MoZn4Cd2 in I4/mmm, no. 139; optB86b-vdW; volume 17.9 Å³/atom
Ta5Pd2 in I4/mmm, +2.4% uniaxial strain along [100]; PBEsol; volume 16.8 Å³/atom
Na2PdNiH6 in P-3m1, no. 164; r2SCAN; volume 10.6 Å³/atom
ScNi4Li in F-43m; r2SCAN; volume 12.6 Å³/atom
YAgCuSn in F-43m; PBEsol; volume 19.1 Å³/atom
UNiP2 in P4/nmm; r2SCAN (remark: doubtful); volume 16.2 Å³/atom
Ta9Cu in Cmmm, no. 65; EAM (force field); volume 17.5 Å³/atom
C9H7N5 in P-1, no. 2, at 1.5 GPa; r2SCAN+D3(BJ); volume 9.1 Å³/atom; vs experiment: C9H7N5 (P-1) at ambient pressure: volume = 10.68 Å³/atom (293 K, diffraction)
Cs2TiCl4IBr in I4mm, no. 107; MACE-MPA-0 (machine-learned potential); volume 36.9 Å³/atom
Ca2GeAs2 in Cmc2_1, no. 36; r2SCAN; volume 24.4 Å³/atom
BaCa4Te3Se2 in Cm, no. 8; r2SCAN+D4; volume 31.7 Å³/atom
V2N in P4_2/mnm, no. 136; PBEsol; volume 10.4 Å³/atom